First-principles data

Calculations on rock-salt lanthanum monotelluride with LDA yield a V/N of 32.3 Å3/atom. Experiment gives it a volume of 33.32 Å³/atom (diffraction).
Calculations on cubic RbI (rubidium iodide) (Pm-3m, No. 221) (on the lattice of KI) with r2SCAN yield a calculated direct gap Eg,dir of 4.575 eV. Measurements on unstrained RbI (rocksalt, Fm-3m) find a band gap of 6.1 eV.
Calculations on orthorhombic Sr2BiNbO6 (Pmm2, No. 25) with rVV10 yield a V/N of 17.1 Å3/atom.
Calculations on orthorhombic LaNbCoAu (Amm2, No. 38) with PET-OMat-S (machine-learned potential) yield a bulk modulus B of 102 GPa.